First-principles data

compound, space group, functional, lattice constant a [angstrom], experiment
pyrite-type nickel disulphide, "Pa-3, cubic", DFT-HSE06, 5.743, a = 5.687 Å